| Formula | Symmetry | Case | measured | Method | Remark | Maximum local spin moment [μ_B] |
|---|---|---|---|---|---|---|
| CoRbPBr | Cc | - | - | DFT (r2SCAN) | - | 1.753 |
| Mg2Fe2AuGa7 | C2/c | - | - | DFT-PBE | - | 0.000 |
| AuH$_{4}$CoO$_{4}$ | P-1 | - | - | rVV10 | - | 1.386 |
| La2CoCuSb4 | P-4m2 | +0.75% biaxial strain in the (001) plane | - | DFT-PBEsol | doubtful | 0.608 |
| FePS$_{3}$ | C2/m | ε$_{biax}$ = +1.5% in the (001) plane | unstrained FePS3 (monoclinic layered, C2/m): ordered moment 4.52 μB (single crystal, for Fe, 2 K, single-crystal neutron diffraction) | HSEsol | - | 3.571 |
| cubic FeNaCs$_{2}$F$_{6}$ | - | - | - | BLYP | - | 4.124 |
| FePbCO$_{4}$ | Cmce | - | - | PBE+U | - | 3.750 |
| perovskite CrLuO$_{3}$ | - | - | ordered moment 2.5 μB (orthorhombic perovskite, for Cr, neutron diffraction) | DFT (r2SCAN) | not the ground state | 2.380 |